DFT results

Compound & Space group & System & Functional & Remark & Result & lab value \\
\hline
rock-salt magnesium sulfide & Fm3̄m, no. 225 & neutral sulfur self-interstitial, 32-atom cell, Mg-rich & PBE+D3 & doubtful: it includes the strain energy of another functional's geometry & formation energy 5.86 eV & - \\
orthorhombic ZrGe₃Si₂N₈ & Imm2, no. 44 & gallium-on-germanium substitution (6-fold site), 1 in 6 & DFT (PBE) & - & lattice constant a 5.850 Å; lattice constant b 5.934 Å; lattice constant c 8.337 Å; mean distance from the doped site to its 6 nearest neighbours 2.072 Å; change in volume per atom 0.497 % & - \\
trigonal In₂AlAs₃ & P3m1, no. 156 & silicon-on-arsenic substitution (site 5 of 6), 1 in 24 & DFT (r2SCAN) & doubtful: the moment doesn't fit the electron count, so bands are partly filled on this k-mesh & net spin moment of the cell 0.556 μB; largest spin moment on one atom 0.083 μB & - \\
orthorhombic VWSi₄(010) surface & Cmmm, no. 65 & 3.9 Å film & DFT (PBE) & doubtful: it includes the strain energy of another functional's geometry & surface energy 2.31 J/m² & - \\
cubic calcium fluoride (CaF₂) & Fm3̄m, no. 225 & sulfur-on-fluorine substitution, 1 in 32 & DFT (r2SCAN) & - & net spin moment of the cell 1 μB; largest spin moment on one atom 0.609 μB & - \\
rhombohedral graphite (carbon) & R3̄m, no. 166 & freestanding sheet, 2 layers & rev-vdW-DF2 & - & lowest optical phonon at the zone centre (negative if imaginary) -41.72 cm⁻¹ & - \\
monoclinic GeHfSn₂Si₂N₈ & Pm, no. 6 & - & DFT (PBE) & - & electron effective mass 0.25 electron masses & - \\
orthorhombic ordered Sc₀.₇₅Al₀.₂₅N & Cmmm, no. 65 & neutral vacancy on the aluminum sublattice, 32-atom cell & DFT (PBE) & doubtful: the moment doesn't fit the electron count, so bands are partly filled on this k-mesh & net spin moment of the cell 0.769 μB; largest spin moment on one atom 0.134 μB & - \\
monoclinic HfZr₂SnSe₈ & C2/m, no. 12 & freestanding sheet, 1 layer & PBE+D3(BJ) & - & ionization energy 5.65 eV & - \\
trigonal ordered Ga₀.₇₅Al₀.₂₅N & P3m1, no. 156 & magnesium-on-aluminum substitution, 1 in 4 & rev-vdW-DF2 & - & theoretical widest gap near the Fermi level 2.233 eV; theoretical gap between filled and empty levels 0.000 eV & Ga0.75Al0.25N (alloy, P63mc): band gap = 3.95 eV (film, 106 nm, 300 K, spectroscopic ellipsometry) \\
trigonal In₈AsP₃Sb₄ & P3m1, no. 156 & - & PET-OMAD-S (machine-learned potential) & - & formation energy -0.09 eV per atom & - \\
NaLiSi4N6 & Cm & - & PBE0 & doubtful: it includes the strain energy of another functional's geometry & energy of mixing from NaSi2N3 and LiSi2N3 in the Cmc21 structure 13.12 meV/atom & - \\